DFT results

| Formula | Space group | Case | experiment | Theory | Remark | Result |
|---|---|---|---|---|---|---|
| orthorhombic GaPt₃Ba₂ | #25 | - | - | DFT-PBEsol | - | lowest optical phonon at the zone centre (negative if imaginary) 44.95 cm⁻¹ |
| tetragonal Ni₂Al | #139 | - | - | PET-OMAD-S (machine-learned potential) | without LO-TO splitting | top optical phonon 334 cm-1 |
| orthorhombic ordered InAs₀.₂₅Sb₀.₇₅ | #25 | - | - | vdW-DF2 | - | volume 38.1 Å³/atom |
| rhombohedral GaAgBa₂ | #160 | - | - | TM | - | density of states within about 0.2 eV of the Fermi level 0.785 states/eV per atom |
| tetragonal MgCs₂H₄ | #139 | - | a = 4.326, c = 14.76 Å (X-ray and neutron powder diffraction at ambient conditions) | hybrid DFT (HSE06) | - | lattice constant a 4.301 Å; lattice constant c 14.98 Å; density 3.526 g/cm³; mean distance to the nearest neighbour 2.316 Å; shortest distance from Mg to its first shell of neighbours 1.942 Å; longest distance from Mg to its first shell of neighbours 2.151 Å |
| CsLuO2 | P63/mmc | - | - | DFT-PBEsol | without LO-TO splitting | top optical phonon 474 cm-1 |
| hexagonal Ta₆BSi₂ | #189 | - | - | MACE-MPA-0 (machine-learned potential) | - | bulk modulus 204 GPa |
| CoIr3Sb4Te4 | R3 | +2.4% biaxial strain in the (0001) plane | - | DFT (r2SCAN) | - | energy relative to the unstrained cell 18.19 meV/atom; mean in-plane stress, positive in tension 5.269 GPa |
| cubic AlCr | #221 | - | - | DFT-PBEsol | not the ground state | volume 13.6 Å³/atom |
| tetragonal NiTiZr₂ | #123 | - | - | EAM (force field) | - | elastic constant C44 73.82 GPa; Poisson's ratio (Hill average) 0.337; longitudinal speed of sound in a polycrystal 5.083 km/s; transverse speed of sound in a polycrystal 2.518 km/s; elastic Debye temperature 321.5 K |
| SnGe8Si3 | P3m1 | - | - | BEEF-vdW | - | energy of formation 0.08 eV/atom |
| rhombohedral GaCuS₂ | #166 | - | - | MACE-MPA-0 (machine-learned potential) | - | energy of formation -0.39 eV/atom |
| tetragonal Cu₃InY₂ | #99 | - | - | DFT (LDA) | doubtful: it includes the strain energy of another functional's geometry | energy of formation -0.18 eV/atom |
| tetragonal LuSb₂O₄Cl | #123 | - | - | DFT (LDA) | - | hole mass (harmonic mean over directions) 0.830 m_e |
| tetragonal Li₂RbCsSe₂ | #99 | constrained to the CsRbLi₂S₂ lattice | - | hybrid DFT (HSE06) | - | calculated band gap 3.51 eV |
| monoclinic BaSb₂O₆ | #12 | - | BaSb2O6 (P-31m): volume 15.59 Å³/atom (294 K, diffraction) | r²SCAN+D3(BJ) | - | volume 15.9 Å³/atom |
| MgTi2Ir3 | P4/mmm | - | - | DFT-PBEsol | - | resistivity times mean free path, ρλ (in the basal plane) 20.14 10⁻¹⁶ Ω m²; resistivity times mean free path, ρλ (along c) 6.350 10⁻¹⁶ Ω m²; Poisson's ratio (Hill average) 0.286; longitudinal speed of sound in a polycrystal 4.821 km/s; transverse speed of sound in a polycrystal 2.638 km/s; elastic Debye temperature 356.8 K |
| TaNbVN3 | Amm2 | - | - | vdW-DF3-opt1 | - | calculated band gap 0.00 eV |
| tetragonal Al₄Cu₃Ru | #123 | - | - | DFT-PBEsol | - | volume 13.0 Å³/atom |
| monoclinic RbHS | #11 | - | - | SOGGA11 | - | calculated band gap 4.62 eV |
| CaClI | C2/m | -3% uniaxial strain along [001] | - | PBEsol+D3 | - | calculated band gap 3.95 eV |
| hexagonal YSi₂ | #191 | uniaxial [11̄00] strain of +3.6% | - | DFT (r2SCAN) | - | density of states within about 0.2 eV of the Fermi level 0.453 states/eV per atom; mean Fermi velocity 7.630 10⁵ m/s; uniaxial stress, positive in tension -1.823 GPa |
| hexagonal Ti₂Se | #194 | biaxially strained by -3.6% in the (0001) plane | - | DFT-PBEsol | without LO-TO splitting | top optical phonon 335 cm-1 |
| cubic Pt₃Mo | #221 | - | - | LAK | - | density of states within about 0.2 eV of the Fermi level 0.737 states/eV per atom; mean Fermi velocity 3.995 10⁵ m/s; spin polarisation near the Fermi level 62.26 %; largest spin moment on one atom 1.917 μB |
| orthorhombic YNaSeTe | #24 | - | - | SevenNet-0 (machine-learned potential) | - | lowest optical phonon at the zone centre (negative if imaginary) 50.21 cm⁻¹ |
| orthorhombic Bi₂Sr₂O₇ | #74 | uniaxial [001] strain of -2.4% | - | optB88-vdW | - | volume 15.7 Å³/atom |
| trigonal ZnHgMg₄O₆ | #164 | - | - | DFT (LDA) | - | volume 9.8 Å³/atom |
| rhombohedral Al₂Sc₅N₇ | #166 | - | - | DFT (LDA) | doubtful: it includes the strain energy of another functional's geometry | energy of formation -2.13 eV/atom |
| rhombohedral Ga₅N₄P | #160 | - | - | DFT-PBEsol | - | density of states within about 0.2 eV of the Fermi level 0.058 states/eV per atom |
| trigonal NbTi₅CN₅ | #156 | - | - | DFT-PBEsol | - | elastic constant C33 523.0 GPa; elastic constant C44 222.7 GPa; Poisson's ratio (Hill average) 0.232; longitudinal speed of sound in a polycrystal 9.684 km/s; transverse speed of sound in a polycrystal 5.721 km/s; elastic Debye temperature 888.0 K |
| cubic Cu₂Pd | #227 | - | - | DFT (r2SCAN) | - | lattice constant a 6.720 Å; density 10.22 g/cm³; mean distance to the nearest neighbour 2.513 Å |
| rhombohedral AcCsSeTe | #160 | - | - | PET-OMat-S (machine-learned potential) | - | energy of formation -1.65 eV/atom |